Calculations on AlNb2Mo3Co7 in R3m with PBE yield a calculated electronic band gap of 0.0 eV. With GW (G0W0 from PBEsol), we obtain for anatase-type O2Zr in I4_1/amd (uniaxial [001] strain of +3%) a calculated minimum direct energy gap of 6.127 eV. When unstrained O2Zr (monoclinic, P21/c) is measured, the smallest direct gap is 5.3 eV (electron energy loss spectroscopy). With rev-vdW-DF2, we obtain for Sn2Mo2S7Se in P3m1 (on the lattice of Sn2Ge2S7Se) an electronic DOS in a window of about ±0.4 eV centered on the Fermi energy of 0.473 states/eV per atom. With HSE06@PBE, we obtain for ordered Mg0.75Zn0.25Te in Cmmm (uniaxial [001] strain of +3%) a calculated minimum direct energy gap of 0.719 eV. Calculations on TaNb3N4 in R-3m (at 2 GPa) with PBE yield a volumetric strain of -0.633 %. Calculations on ordered Ta1.5Nb0.5O5 in Pmm2 (uniaxial [001] strain of +1.5%) with PET-OMat-S (machine-learned potential) yield an average volume per atom of 13 A^3/atom. Calculations on LaYRh6Al4 in P6/mmm with PBE yield a formation energy per atom of -0.9 eV atom⁻¹. With PET-MAD-S 1.6 (machine-learned potential), we obtain for Ga2BSb3 in P3m1 an elastic tensor component C44 of 35.14 GPa, a ν_VRH of 0.240, a calculated Vickers hardness (empirical relation) of 5.746 GPa, a polycrystalline P-wave velocity of 4.423 km/s, a shear sound speed (polycrystalline) of 2.587 km/s and a Debye temperature Θ_D from the average sound velocity of 291.7 K. With LDA, we obtain for titanium molybdenum sulfide (Ti3MoS8) in P-6m2 (with the lattice vectors of W3MoS8) a calculated electronic band gap of 0.0 eV. With PBEsol, we obtain for tungsten rhenium sulfide (W3ReS8) in P-6m2 an electronic DOS in a window of about ±0.4 eV centered on the Fermi energy of 0.247 states/eV per atom. Calculations on Hg2S4SeZn3 in R3m with Stillinger-Weber (force field) yield an average volume per atom of 23 A^3/atom. With SevenNet-l3i5 (machine-learned potential), we obtain for AsFSr2 in P4/mmm ((001) plane strained biaxially by -3%) a lowest optical phonon frequency at Γ (imaginary shown as negative) of 30.21 1/cm. Calculations on brookite (O2Ti) (+1% biaxial strain in (001), no Poisson relaxation) with PBE yield a hole effective mass m_h* harmonically averaged over directions of 1.518 m₀. When unstrained O2Ti (anatase, I41/amd) is measured, the hole mass is 0.8 m_e (298 K). Calculations on InGaTe2 in I222 (at 3 GPa) with LDA yield an average volume per atom of 25 A^3/atom. With PBE, we obtain for NiAs-type MnSe in P6_3/mmc (+2% biaxial strain in (0001), no Poisson relaxation) a net magnetization of 0.0 Bohr magnetons per atom. Calculations on antifluorite Mg2Pb (uniaxial [110] strain of -1%) with PET-OMat-S (machine-learned potential) yield an energy relative to the unstrained structure of 0.412 meV per atom and a longitudinal stress in uniaxial tension (+) or compression (−) of -0.495 GPa. Calculations on N2SiZr in P4/mmm with PBEsol yield a calculated electronic band gap of 0.0 eV. Calculations on the Ta-W-Ti compound TaW4Ti3 in Cmmm with WC yield an electronic DOS in a window of about ±0.2 eV centered on the Fermi energy of 1.176 states/eV per atom. Calculations on cubic Br3CsSn ((001) plane strained biaxially by +0.8%) with HSE06 yield a calculated minimum direct energy gap of 1.143 eV. With PBEsol, we obtain for titanium niobium vanadium oxide (Ti2NbVO8) in Pmmm ((100) plane strained biaxially by -2%) a maximum first-shell bond length around oxygen of 1.978 Å and an out-of-plane strain ε_⊥ for the (100) orientation of 1.647 %. With PBEsol, we obtain for GeO3Ti in Pm-3m a calculated minimum direct energy gap of 2.086 eV. Calculations on Si4C3Ge in P3m1 (at 1.5 GPa) with GFN1-xTB (tight binding) yield an average volume per atom of 14 A^3/atom. Calculations on indium lead selenide (InPbSe) in R-3m with rev-vdW-DF2 yield a formation energy per atom of -0.1 eV atom⁻¹. With SevenNet-l3i5 (machine-learned potential), we obtain for gallium aluminum phosphide (Ga2AlP3) in I-4m2 an elastic tensor component C44 of 53.03 GPa, a ν_VRH of 0.281, a calculated Vickers hardness (empirical relation) of 6.048 GPa, a polycrystalline P-wave velocity of 6.173 km/s, a shear sound speed (polycrystalline) of 3.407 km/s and a Debye temperature Θ_D from the average sound velocity of 411.0 K. With MACE-MPA-0+D3(BJ) (machine-learned potential), we obtain for wurtzite GaSb in P6_3mc (uniaxial [0001] strain of -1%) (remark: without LO-TO splitting) a highest Γ-point phonon frequency of 217 1/cm. Measurements on GaSb (F-43m) find a highest zone-centre phonon of 226 cm⁻¹ (by Raman scattering, on a bulk sample). Calculations on barium strontium titanium oxide (Ba2SrTi3O9) in Cmmm (P = 20 GPa) with PBE yield a calculated minimum direct energy gap of 2.041 eV. With PBE0@PBE, we obtain for tantalum oxide (Ta2O5) in Cmmm (uniaxial [010] strain of +0.75%) a calculated electronic band gap of 4.7 eV. When unstrained Ta2O5 (Amm2) is measured, the band gap is 4.0 eV (powder, diffuse reflectance). Calculations on iron nickel boride (FeNi3B3) in Cc with PBE yield a d_min(Fe–first shell) of 2.039 Å and a maximum first-shell bond length around iron of 2.154 Å. Calculations on layered perovskite MoO4Sr2 in I4/mmm with PET-OMat-S (machine-learned potential) yield an average volume per atom of 15 A^3/atom. With LDA, we obtain for europium copper phosphide (EuCuP) in P6_3/mmc a formation energy per atom of -1.0 eV atom⁻¹. Calculations on YPt3B in R-3m with PBEsol yield a lowest optical phonon frequency at Γ (imaginary shown as negative) of -127.7 1/cm. With PET-OMAD-S (machine-learned potential), we obtain for shandite-type Ni3S2Tl2 ((10-10) plane strained biaxially by +1.5%) an average volume per atom of 17 A^3/atom.